{"formula": "Cu2AuBiSe4", "sg": "I-42m", "xc": "SevenNet-0 (machine-learned potential)", "shear modulus (Hill average) [GPa]": 6.42, "Young's modulus (Hill average) [GPa]": 18.53, "elastic constant C11 [GPa]": 59.27, "elastic constant C12 [GPa]": 52.36, "elastic constant C13 [GPa]": 52.96, "elastic constant C33 [GPa]": 64.07}
{"formula": "B1 sodium fluoride", "case": "-3% isotropic strain within the (111) plane", "xc": "DFT (PBEsol)", "remark": "doubtful; without LO-TO splitting", "highest zone-center phonon [cm-1]": 278, "observed": "unstrained NaF (Fm-3m): highest zone-centre phonon 250.5 cm⁻¹"}
{"formula": "Si3GeS8", "sg": "P1", "xc": "HSE06+D3(BJ)", "hole mass (harmonic mean over directions) [m_e]": 1.350, "highest zone-centre vibration of the computed cell [cm⁻¹]": 609.6, "energy of mixing from SiS2 and GeS2 in the P21/c structure [meV/atom]": 0.697}
{"formula": "β-silicon nitride", "sg": "P63/m", "xc": "HSE06 hybrid DFT", "remark": "without LO-TO splitting", "highest zone-center phonon [cm-1]": 1078, "observed": "highest zone-centre phonon 1047 cm⁻¹ (Raman)"}
{"formula": "BeCdSeTe", "sg": "I212121", "xc": "r2SCAN meta-GGA", "density [g/cm³]": 5.414, "mean distance to the nearest neighbour [Å]": 2.426, "lattice constant a [Å]": 5.934, "lattice constant b [Å]": 6.001, "lattice constant c [Å]": 11.30, "mean distance from the Be site to its 4 nearest neighbours [Å]": 2.363}
{"formula": "TiCoGe2Si2", "sg": "R3m", "xc": "SCAN+rVV10", "formation energy [eV/atom]": -0.29}
{"formula": "CaNi4O8", "sg": "R-3m", "case": "uniaxially strained by -1% along [0001]", "xc": "r2SCAN meta-GGA", "volume [Å³/atom]": 11.8}
{"formula": "SrHg2Al2", "sg": "Fmmm", "xc": "MS-B86bl", "density of states within about 0.4 eV of the Fermi level [states/eV per atom]": 0.372}